Compound	Symmetry	Case	experiment	Functional	Remark	Result
chalcopyrite AgAlSe2	I-42d	at 2 GPa	AgAlSe2 (I-42d) at ambient pressure: volume 23.83 Å³/atom (diffraction)	PBEsol+D3(BJ)	-	V/N 22.7 Å^3/atom
pyrite-type SiN2	-	uniaxially strained by +1.5% along [110]	-	DD-RSH-CAM	-	calculated min. direct gap 8.034 eV
Ag3NO3S	R3c	-	-	PBE0+SOC	-	K0 27 GPa
RbO	Cmce	-	-	r2SCAN	-	static k value 6.2
Mg2OS	#122	-	-	PBEsol	-	E_form -1.97 eV/atom
Ba2Te2SeS	#1	(001) biaxial strain, ε = +2.4%	-	PBEsol	without LO-TO splitting	ω_max(Γ) 231 cm^-1
CoIr3Sb4Se4	#146	-	-	SevenNet-0 (machine-learned potential)	-	elastic tensor component C44 37.08 GPa; Poisson's ratio νH in the Hill approximation 0.359; longitudinal sound speed in the polycrystalline material 4.024 km s⁻¹; aggregate shear-wave velocity VS 1.885 km s⁻¹; Debye temperature derived from elastic moduli 232.6 K
CaRhCu4	#216	using the CaAgCu4 cell parameters	-	r2SCAN	-	electron-phonon coupling parameter 0.349; electronic mean free path at T = 300 K 4.793 nm
ScSbSe	#139	-	-	r2SCAN	-	E_form -1.17 eV/atom
CsRbLa2O4	#187	-	-	SevenNet-0 (machine-learned potential)	-	elastic tensor component C44 13.58 GPa; Poisson's ratio νH in the Hill approximation 0.322; longitudinal sound speed in the polycrystalline material 4.139 km s⁻¹; aggregate shear-wave velocity VS 2.121 km s⁻¹; Debye temperature derived from elastic moduli 257.3 K
Cd2Hg2S3Te	#6	-	-	r2SCAN+D3(BJ)	doubtful: the gap is so narrow that the bands may be crossed or inverted	calculated energy gap 0.14 eV
Ba2CdH6	#225	-	-	r2SCAN	-	V/N 15.2 Å^3/atom
AgBr3	#166	-	-	PET-OMAD-S (machine-learned potential)	-	V/N 30.3 Å^3/atom
NaIrS2	#166	-	-	r2SCAN	-	V/N 17.7 Å^3/atom
HfV2S2Se4	P3m1	-	-	r2SCAN+rVV10	-	net spin moment 0.23 μ_B/atom
BeZn2Te3	#9	-	-	PBEsol	-	average high-frequency dielectric constant 8.516; long-wavelength index of refraction (isotropic average) 2.918
ZrTiGeSi3	#5	-	-	HSE06	-	V/N 15.6 Å^3/atom
ZrPd3	#221	-	ZrPd3 (P63/mmc): formation enthalpy -338 kJ/mol, or -0.875 eV per atom	HSE06	-	E_form -0.98 eV/atom
Li2BaS2	#139	-	-	HSE06	-	calculated min. direct gap 2.956 eV
TiCu2Si	#123	-	-	vdW-DF-cx	-	V/N 12.9 Å^3/atom
La2AgGa3	#8	-	-	r2SCAN	-	avg. NN distance at the Ga site (10 neighbors) 3.089 Å
B1 strontia	-	+2.4% biaxial strain in (110), no Poisson relaxation	unstrained SrO (Fm-3m): electronic permittivity 3.31 (square of refractive index, labelled sodium D line), refractive index 1.87 (average index)	PBEsol	-	lowest zone-center optical phonon frequency (negative if imaginary) 156.3 cm^-1; average high-frequency dielectric constant 3.870; long-wavelength index of refraction (isotropic average) 1.967
SrIn4	I4/mmm	on the lattice of KIn4	-	BEEF-vdW	-	N(E) within ~0.2 eV of EF 0.366 states/eV per atom
MgHgO2	#166	-	-	LDA	-	E_form -1.99 eV/atom
Ti6C	#65	-	-	r2SCAN	-	electron-phonon coupling parameter 0.394; electronic mean free path at T = 300 K 2.999 nm
BaCaZnIn	#216	-	-	PBEsol	-	E_form -0.29 eV/atom
NiAs-type PtSn	P63/mmc	-	-	BLYP	-	lowest zone-center optical phonon frequency (negative if imaginary) 59.07 cm^-1
PtPdCo2	#65	-	-	PET-OMat-S (machine-learned potential)	-	maximum zone-centre vibrational frequency of the computational cell 242.6 cm^-1
Ta2TiNi	#99	-	-	PBEsol	-	elastic tensor component C44 66.33 GPa; direction-averaged Drude plasma frequency 3.267 eV; ωp (basal plane) 3.497 eV; Drude plasma energy ħω_p along the c axis 2.751 eV; product of resistivity and electron mean free path, averaged over directions 14.61 10⁻¹⁶ Ω m²; ρ0λ within the basal plane 12.60 10⁻¹⁶ Ω m²
HfSe2 (hafnium(IV) selenide)	#166	(0001) biaxial strain, ε = -3%	unstrained HfSe2 (CdI2 type, P-3m1): band gap 1.13 eV (indirect, optical absorption)	LDA	-	calculated energy gap 0.00 eV
Ba2LaRuO6	#2	(100) biaxial strain, ε = +1%	-	rev-vdW-DF2	not the ground state	net spin moment 0.30 μ_B/atom
Cd2Mg2STe3	#38	-	-	GLLB-SC	-	directional harmonic mean hole mass ⟨1/mh*⟩⁻¹ 0.387 m₀